Computed values

1. ReCoSi (Ama2): r²SCAN magnetic moment 0.1 μ_B/atom
2. CsMgCl₃ (P6₃/mmc): r²SCAN+rVV10 cell volume per atom 27 Å³ per atom
3. Na₂FeO₄ (Fd3̄m): r²SCAN+U magnetic moment 0.0 μ_B/atom
4. LuCu₆O₈Cl (Fm3̄m): r²SCAN Li intercalation capacity 37 mAh/g, average Li insertion potential 2.24 V
5. Zn₂Al₃Hf₂N₇ (R3m): r²SCAN magnetic moment 0.0 μ_B/atom
6. (C4H8O2)(Br2) (C2/m): r²SCAN+rVV10 volumetric mass density 2.43 g/cm3, decomposition energy (negative if stable) 251 meV per atom, atomisation energy per atom 3.94 eV atom⁻¹
7. Li₆O₂(O₂) (P3̄m1): r²SCANh theoretical direct band gap 5.25 eV, volumetric mass density 2.11 g/cm3, decomposition energy (negative if stable) 46 meV per atom
8. Li₆OI₄ (Im3̄m): r²SCAN+rVV10 volumetric mass density 3.24 g/cm3, atomisation energy per atom 3.13 eV atom⁻¹
9. FeO₂ (P1̄): r²SCAN cell volume per atom 9 Å³ per atom; vs experimental value: FeO2 (P1): volume 14.21 Å³/atom (diffraction)
10. Sc2(BO3)F3 (R32): HSE06 theoretical direct band gap 7.05 eV, volumetric mass density 3.34 g/cm3, decomposition energy (negative if stable) 22 meV per atom
11. Gd₂OCl₄ (P2₁/m): r²SCAN cell volume per atom 23 Å³ per atom
12. BiSb (Pnma): r²SCAN+D4 cell volume per atom 33 Å³ per atom